crystal & symmetry & case & functional & remark & result & experimental value \\
\hline
amorphous InGaZnO4 of low density (5.53 g/cm³) & - & O atom (bonded to 2 Ga and 1 Zn; 2.76 Å from the defect) at interstitial H (charge -1; as a hydroxyl; nearest metals Ga at 2.3 Å, Ga at 2.4 Å, Ga at 3.0 Å, Ga at 3.0 Å and Ga at 3.1 Å) & DFT-r2SCAN & such values missed their lab check; a learned potential made the glass; metals trap two of the electrons, and in HSE06 such forms are almost never as stable as charge +1; includes a lasting rearrangement of the glass & ¹⁷O NMR quadrupolar coupling parameter C_Q 5.46 MHz; quadrupole asymmetry parameter η 0.65 & - \\
PF$_3$* on O-precovered Mo(110), 6.8 O nm⁻² & - & surface cell area 1.75 nm² & rev-vdW-DF2 & - & shortest P–Mo bond length between adsorbate and surface 2.37 Å; longest fluorine-phosphorus bond length in the adsorbate 1.59 Å & - \\
Si & - & S$_\text{Si}$–N$_\text{Si}$, charge +1, C3v symmetry, local vibrational mode: the only one, 2-fold degenerate & RPBE at r2SCAN's lattice & - & ω$_{harm}$ (64-site cell, 1 k-point) 663 1/cm & - \\
amorphous InGaZnO_x (In/Ga/Zn molar ratio 5/1/6) & - & Zn atom (bonded to 4 O; 1.82 Å from the defect) at an O vacancy (charge +2; the missing O was bonded to 1 In and 3 Zn; nearest metals Zn at 1.8 Å, Zn at 2.4 Å, Zn at 2.5 Å, Zn at 2.9 Å and In at 3.2 Å) & DFT-r2SCAN & such values missed their lab check; a learned potential made the glass & ⁶⁷Zn NMR quadrupolar coupling parameter C_Q 12.4 MHz; quadrupole asymmetry parameter η 0.66 & - \\
Si-terminated CoSi$_2$(111) with an adlayer of CH & - & surface cell area 1.12 nm² & optB88-vdW//rev-vdW-DF2 & not checked against measurements; the surface itself rearranges; lies above a mixture of thinner and denser layers in rev-vdW-DF2 & ΔE$_f$ per adsorbate at 3.6 nm^-2 vs. CH$_4$(g) and H$_2$(g), mean 1.68 eV; ΔE$_f$ per adsorbate at 5.4 nm^-2 vs. CH$_4$(g) and H$_2$(g), mean 1.57 eV & - \\
orthorhombic PtSi & No. 62 & - & RPBE//rev-vdW-DF2 & - & formation energy per atom -0.65 eV per atom & formation enthalpy = -120 kJ/mol (298.15 K) \\
SiOCH, modeled as methylated amorphous SiO$_2$ with 2.8 Si-CH$_3$ and 1.4 OH per nm² & - & reaction OctSH → C8H17S* + H* (by S-H scission, opening one of the surface's Si-O bonds; OctSH = 1-octanethiol), 2.90 nm² supercell & rev-vdW-DF2//r2SCAN+rVV10 & r2SCAN+rVV10 missed its lab check on barriers; one patch of a glass that a learned potential made; the slab may have a lower form & barrier height measured from the adsorbed state 1.44 eV; apparent barrier (transition state vs. separated reactants) 0.60 eV & - \\
a-HfO$_2$ with a surface OH coverage of 6.7 per nm² & - & tetrakis(tert-butoxo)hafnium adsorbed on a full inhibitor layer of trimethoxy(propyl)silane (bound by Si(nPr)(OMe)3 + H* → SiC5H13O2* + CH4O; 2.5 per nm²), less one molecule per cell,, 10 Pa gas pressure, 1.19 nm² cell & transition-state theory on rev-vdW-DF2//r2SCAN+rVV10 & not checked against measurements; crowded by its periodic images; one patch of a glass that a learned potential made; with estimated vibrations & log10 of the equilibrium site occupancy (fraction of sites) by the intact molecule at 250 °C, neglecting reactions -8.1 & - \\
CH3CH(CH3)CH3 adsorbed on Al-terminated Al3Ti(110) & - & - & rev-vdW-DF2 & - & d(C–C) in the adsorbate 1.53 Å & - \\
bare (0001)-oriented cobalt surface & - & surface Co atom (bonded to H and 9 Co; level with the adsorbate-free surface's top heavy atom; one of 4 alike) beside reacted CoCp2 (split into C10H8Co (on Co) and 2 × H (on Co)), 1.19 nm⁻² coverage & r2SCAN ΔSCF on r2SCAN+rVV10 geometries & its lab check passed, but had no case like this; other products may be lower; about the mean of a spin-split line & Co 2p3/2 chemical shift referenced to the substrate's own Co 2p3/2 line -0.06 eV; initial-state contribution to the substrate-referenced cobalt 2p3/2 binding-energy shift -0.06 eV; final-state relaxation term in BE(Co 2p3/2) − BE(substrate Co 2p3/2) 0.00 eV & - \\
the reaction Si(CH3)2(OC(CF3)(CHC(CF3)(O)))* → hfac* + Si(CH3)2* on Ir(111) & - & hfac: hexafluoroacetylacetonate & RPBE//rev-vdW-DF2 & - & activation energy from the adsorbed reactant 0.42 eV & - \\
amorphous In-Zn oxide (In:Zn = 1:1) & - & O atom (neighbours Zn at 1.97 Å (which has 4 O), In at 2.12 Å (6 O), In at 2.16 Å (6 O), Zn at 2.22 Å (5 O)), defect-free, quenched sample 2, 1 eV broadening, energy scale calibrated to ZnO's measured peak & r2SCAN with half a core hole & such values missed their lab check; a learned potential made the glass & photon energy at which the O K-edge absorption cross section first reaches 0.25 Mb 531.61 eV; center of mass of the O K-edge XAS spectrum between 528 and 548 eV 538.33 eV; 1st peak energy in O K-XANES (of 3 peaks) 533.8 eV; E$_{peak}$ (O K-edge XAS, 2nd of 3 peaks) 538.7 eV; O K-edge photoabsorption peak location (no. 3 of 3) 544.2 eV & - \\
the gas-phase dissociative ionization e⁻ + SnEt2Cl → SnEtCl + C2H5⁺ + 2 e⁻ & - & - & PBE0-D3(BJ)//ωB97X-D3(BJ) & not checked against measurements & 0 K thermochemical limit for the reaction 9.42 eV & - \\
bare Rh(111) facet & - & reaction WCl5 → WCl4* + Cl* (dissociative adsorption), 0.99 nm² surface cell & transition-state theory on RPBE//r2SCAN+rVV10 & r2SCAN+rVV10 missed its lab check on barriers; its electronic state is in doubt; r2SCAN+rVV10's magnetism here may be an artefact & common logarithm of the rate constant in s⁻¹ for the adsorbed reactant to cross the barrier at 100 °C 11.9; common logarithm of the rate constant in s⁻¹ for the adsorbed reactant to cross the barrier at 200 °C 12.1; common logarithm of the rate constant in s⁻¹ for the adsorbed reactant to cross the barrier at 300 °C 12.2 & - \\
gas-phase dissociation Hf(MeCp)2Me(OMe)⁺ → Hf(MeCp)Me(OMe)⁺ + MeCp & - & - & ωB97M-V//ωB97X-D3(BJ) & not checked against measurements & dissociation energy at 0 K 2.31 eV & - \\
polar orthorhombic HfO$_2$ (space group Pca2_1) with 3.12% of the cations replaced by Y and 3.12% by Nb & - & zero external stress, single Hf$_{30}$YNbO$_{64}$ SQS cell, concerted ferroelectric switching by O migration across the cation layers via Pbcm & DFT-PBEsol & not checked against measurements & switching barrier E$_b$ 162.3 meV per formula unit; energy offset of the reversed-polarization state from the starting state, without dopant migration 0.4 meV per formula unit; spontaneous polarisation along c, taken as half the switched charge 67.7 μC/cm² & - \\
unsupported 8-cation-layer slab model of the (111) surface of cubic fluorite CeO$_2$ (Fm-3m) & - & adsorbate-free & one-shot HSE06 on r2SCAN+rVV10 orbitals and geometries & not checked against measurements; one-shot gaps come out too wide in this compound; the k-mesh can miss a band edge & electron affinity from the bulk CBM, averaged over both surfaces 2.79 eV & - \\
reaction Ru(PhEt)(chd)* → Ru(cyclo[C(CHCH3)CHCHCHCHCH])(chd)* + H* on Ru(0001) precovered with 7.5 O per nm² & - & 1.59 nm² cell, PhEt: ethylbenzene, chd: 1,3-cyclohexadiene & rev-vdW-DF2 & this method missed its lab check on clean surfaces' barriers & activation energy from the adsorbed reactant 0.35 eV; coverage-induced shift of the transition-state energy from its clean-surface value, both relative to the gas phase 0.49 eV & - \\
the aqueous cleavage of the Si-N bond of Si(NH2)F2-NHSiH3 (a cluster model of silicon nitride) by acid hydrolysis with H3O⁺ & - & 3 further explicit waters, etchant at 1 mol/L, an alternative to the lowest path found, associative path & PBE0-D3(BJ)/SMD//B3LYP-D4 & this method missed its lab check; ωB97M-V's Si-N barriers are far below those from measured etch rates & ΔG‡(25 °C, largest rise from reactants or any earlier minimum) 41.5 kJ/mol & - \\
In$_2$O$_3$ in the amorphous state & - & In atom (neighbours O at 2.04, 2.06, 2.09 and 2.10 Å; nearest metal In at 3.29 Å; 2.84 Å from the defect) at interstitial H (charge +1; as a hydroxyl; nearest metals In at 2.7 Å, In at 2.8 Å, In at 3.1 Å, In at 3.2 Å and In at 3.2 Å) & r2SCAN ΔSCF & not checked against measurements; a learned potential made the glass; includes a lasting rearrangement of the glass; without the cell's charged background, about 0.2 eV higher per unit of positive charge & In 3d core-level binding energy shift relative to the In average in the defect-free film 0.86 eV & - \\
tetragonal niobium arsenide (NbAs) & No. 109 & - & DFT-r2SCAN & not checked against measurements & bulk ballistic conductance per unit area along [010] at room temperature 0.0505 ×10¹⁵ S/m² & - \\
the reaction SiClF* → SiCl* + F* on Si/Ti-terminated Ti5Si3(0001) & - & - & optB88-vdW//rev-vdW-DF2 & the same calculation in rev-vdW-DF2 missed its lab check; the program warned about an electronic state; the barrier may be too low, as DFT didn't follow the whole path & activation energy from the adsorbed reactant 0.35 eV & - \\
gallium arsenide (GaAs) & - & H$_\text{i}$–Si$_\text{As}$, charge 0, atom: Ga with 1 Si at 2.38 Å and 3 As at 2.46 Å, 2.4 Å from the defect & DFT-r2SCAN & - & QTAIM atomic charge of Ga in the ground state 0.51 e; shift in the QTAIM atomic charge of Ga from its value in the defect-free crystal -0.16 e & - \\
cubic Al & No. 225 & stretched along [111] with all other stress components relaxed to a constant 8 GPa hydrostatic pressure, stress and strain in excess of their hydrostatic values & DFT-r2SCAN & past the first instability in r2SCAN & volume change at 20% tensile strain 12.8 %; volume change at 22.5% tensile strain 14.6 %; volume change at 25% tensile strain 16.5 %; volume change at 27.5% tensile strain 18.4 %; volume change at 30% tensile strain 20.4 %; volume change at 32.5% tensile strain 22.3 % & - \\
isolated system of one neutral vanadium atom and one neutral technetium atom & - & pair energy minus the sum of the isolated-atom energies, lowest state found & scalar-relativistic PBE0 & not checked against measurements & interaction energy at a separation of 0.6 Å 933.4 eV; interaction energy at a separation of 0.7 Å 522.6 eV; interaction energy at a separation of 0.8 Å 289.3 eV; interaction energy at a separation of 0.9 Å 163.3 eV; interaction energy at a separation of 1 Å 93.18 eV; interaction energy at a separation of 1.1 Å 52.41 eV & - \\
Cu2O & Pn-3m & Sn migration by the interstitial mechanism, path: the lowest for long-range travel, charge +2 & DFT-r2SCAN & a rival form or path lies close; not checked against measurements & energy barrier to migration with the cell volume changed hydrostatically by -1.5% 0.402 eV; energy barrier to migration with the cell volume changed hydrostatically by +1.5% 0.634 eV; activation energy for migration in the most favorable orientation, (001) biaxial strain of -2% 0.390 eV; activation energy for migration in the most favorable orientation, (001) biaxial strain of +2% 0.419 eV; E$_m$ under [110] uniaxial stress at -1% strain (most favourable orientation) 0.505 eV; E$_m$ under [110] uniaxial stress at +1% strain (most favourable orientation) 0.480 eV & - \\
a-Al$_2$O$_3$ with a surface OH coverage of 7.2 per nm² & - & reaction Mo(NMe2)4 → Mo(NMe2)3* + NMe2* (with one of the surface's OH pulled off it and onto the Mo in the product's settled form, so that the unit has no bond to the surface; Mo(NMe2)4 = tetrakis(dimethylamido)molybdenum), 1.11 nm² supercell & r2SCAN+rVV10 & this method missed its lab check on barriers; a higher saddle may lie on the way; a structure isn't fully relaxed; crowded by its periodic images; one patch of a glass that a learned potential made; other bonds change too; the slab has a lower form & apparent barrier (transition state vs. separated reactants) -0.01 eV & - \\
reaction Ni(iPr-amd)2* → Ni(CH3CH(CH3)NC(CH2)NCH(CH3)CH3)(iPr-amd)* + H* on Si-terminated NiSi2(111) & - & iPr-amd: N,N'-diisopropylacetamidinate & harmonic transition-state theory on r2SCAN+rVV10//rev-vdW-DF2 & the same calculation in rev-vdW-DF2 missed its lab check on barriers & log10 of the rate constant of the forward reaction in s⁻¹ at 200 °C -5.3; log10 of the rate constant of the forward reaction in s⁻¹ at 300 °C -2.1; log10 of the rate constant of the forward reaction in s⁻¹ at 400 °C 0.2; log10(k$_{rev}$/s⁻¹) at 300 °C, per site at unit coverages -8.0; common logarithm of the reaction probability per molecule striking the surface from the gas at 300 °C 0.0 & - \\
transition state of the gas-phase ligand exchange Ir(EtCp)(chd) + Al(CH3)3 → Ir(CH3)(chd) + Al(EtCp)(CH3)2 & - & singlet path, step 1 of 2; chd: 1,3-cyclohexadiene & ωB97X-D3(BJ) & - & d(Ir–C) for the bond broken by the reaction 2.18 Å; MBO(Ir–C) for the bond broken during the reaction 1.36; d(Al–C) for the bond broken by the reaction 2.00 Å; MBO(Al–C) for the bond broken during the reaction 0.94; Ir–C distance (bond formed in the reaction) 2.77 Å; Ir-C Mayer bond order (bond formed by the reaction) 0.16 & - \\
reconstructed, initially clean β-Si$_3$N$_4$(0001) slab with 3 Cl substituted for each of 2.7 N atoms per nm² & - & removal of one surface atom as SiCl4(g), 1.50 nm² surface cell & HSE06//r2SCAN+rVV10 & not checked against measurements; a rebuilt layer, which a real surface needn't reach; an upper bound & E$_{removal}$ (easiest site found, any ligands from the surface) 2.74 eV & - \\
In-Ga-O in the amorphous phase (In:Ga at. ratio 1:1) & - & O atom (bonded to 3 In at 2.10 to 2.18 Å), non-defective cell, melt-quench realization 4 & DFT-r2SCAN & such values missed their lab check; a learned potential made the glass & ¹⁷O NMR quadrupolar coupling parameter C_Q 5.64 MHz; quadrupole asymmetry parameter η 0.14 & - \\